First-principles data

We ran PBE on rutile-type ZrO2 [P42/mnm] (on the lattice of SnO2) (remark: without LO-TO splitting) and found that its ω_max(Γ) is 790 1/cm. In experiments on unstrained ZrO2 (monoclinic, P21/c), the highest zone-centre phonon is 757 cm⁻¹ (highest Raman-active mode, Raman spectroscopy). We ran PBE on trigonal YbMg₂Bi₂ [P-3m1, trigonal] (biaxial ε_∥ = -2.4%, (0001) plane) and found that its volume per atom is 29 Å³ per atom. When unstrained YbMg2Bi2 (P-3m1) is measured, the volume is 29.57 Å³/atom (173 K, diffraction). When hexagonal CsMgCl3 [P63/mmc] is calculated with PBE, the harmonic average of the effective mass of holes over crystal directions is 2.321 mₑ. We ran PET-OMat-S (machine-learned potential) on tetragonal HfNb₃S₈ [I-42m, tetragonal] and found that its volume per atom is 20 Å³ per atom. We ran PBEsol+U on orthorhombic HfWTi₂O₈ [Cmmm, orthorhombic] (-3% [100] uniaxial strain) and found that its DOS within ~0.4 eV of E_F is 0.272 states/eV per atom, its electron spin polarization in an energy window around E_F is 65.36 % and its largest local magnetic moment (spin contribution) is 0.968 μ_B. When rhombohedral Ge₂O₃H₂ [R-3, rhombohedral] (+1.5% shear, axes [11-20] and [1-100]) is calculated with GLLB-SC, the calculated band gap is 7.5 eV. When orthorhombic TaVWC₃ [Imm2, orthorhombic] is calculated with MACE-MPA-0 (machine-learned potential), the minimum optical phonon frequency ω_min at the Γ point (imaginary modes negative) is 79.44 1/cm. When monoclinic ordered AlP₀.₈₇₅As₀.₁₂₅ [Cm, monoclinic] is calculated with HSE06@PBE, the calculated band gap is 1.2 eV. When orthorhombic ordered InAs₀.₂Sb₀.₈ [Imm2, orthorhombic] is calculated with SevenNet-0+D3(BJ) (machine-learned potential), the Voigt–Reuss–Hill shear modulus is 11.75 GPa, the isotropic Young's modulus in the Voigt–Reuss–Hill (VRH) scheme is 32.30 GPa, the Poisson's ratio (Hill) is 0.375, the empirically estimated Vickers hardness is 1.774 GPa, the longitudinal sound velocity v_l (polycrystalline) is 3.235 km s⁻¹ and the shear sound speed (polycrystalline) is 1.447 km s⁻¹. We ran PBE on Ta2SSe3 [P3m1] and found that its calculated band gap is 0.0 eV. We ran PBE+U on monoclinic NaCoZr₂Cl₁₁ [C2/m, monoclinic] and found that its electron effective mass m* is 1.90 mₑ. We ran PBE on Al2GeSiO7 [Cm] (+0.5% biaxial strain in the (001) plane) and found that its strain energy E_s is 0.402 meV per atom and its average in-plane stress (tensile positive) is 1.219 GPa. When monoclinic TaNbO₅ [Pm, monoclinic] (+2% [100] uniaxial strain) is calculated with HSE06@PBE, the calculated band gap is 3.8 eV. When orthorhombic ordered W₀.₂₅Mo₀.₇₅Se₂ [Pmm2, orthorhombic] (biaxial ε_∥ = -2.4%, (010) plane) is calculated with GFN1-xTB (tight binding) (remark: doubtful: it relaxed to a cell whose proportions differ from the given one's by over 8%), the strain energy E_s is 12.20 meV per atom and the average in-plane stress (tensile positive) is -4.283 GPa. We ran PBEsol on orthorhombic magnesium silicon arsenide [Pna2₁, orthorhombic] and found that its harmonic average of the effective mass of holes over crystal directions is 0.279 mₑ. When PdNiIn [P4/nmm] is calculated with r²SCAN, the DOS within ~0.2 eV of E_F is 0.534 states/eV per atom. We ran PBE on rhombohedral caesium hexafluorobismuthate [R-3, rhombohedral] (biaxial ε_∥ = +1%, (0001) plane) and found that its cell parameter a is 8.330 Å, its mass density is 4.478 g/cm^3, its mean nearest-neighbor separation is 2.189 Å, its min. F–1NN distance is 2.041 Å, its longest F–X distance (X = first-shell neighbor) is 2.041 Å and its (0001) out-of-plane strain is -0.351 %. Experimentally, unstrained CsBiF6 (R-3) has a = 7.93, c = 8.27 Å (powder). We ran PET-OMat-S (machine-learned potential) on Co2Ag3Cu [P2/m] (remark: without LO-TO splitting) and found that its ω_max(Γ) is 211 1/cm. When Pd [Fm-3m] is calculated with PBEsol, the volume per atom is 15 Å³ per atom. Experimentally, it has a volume of 14.71 Å³/atom (diffraction). We ran PBEsol on orthorhombic WSnS₄ [Imma, orthorhombic] (-0.5% [010] uniaxial strain) and found that its volume per atom is 22 Å³ per atom. We ran PBE on rhombohedral ordered Ga₀.₅Al₀.₅P [R3m, rhombohedral] and found that its minimum optical phonon frequency ω_min at the Γ point (imaginary modes negative) is 93.57 1/cm. When orthorhombic Hf₄CN₃ [Cmmm, orthorhombic] (-1.5% [100] uniaxial strain) is calculated with PET-MAD-S 1.6 (machine-learned potential), the volume per atom is 12 Å³ per atom. We ran PBEsol on orthorhombic In₂GaAlSbAs₃ [Pmm2, orthorhombic] (+2% [010] uniaxial strain) and found that its volume per atom is 27 Å³ per atom. We ran rVV10 on a sheet of Fe2AsI (+0.5% uniaxial strain in its plane, at right angles to a shortest lattice vector) and found that its net magnetization is 1.3 μB/atom.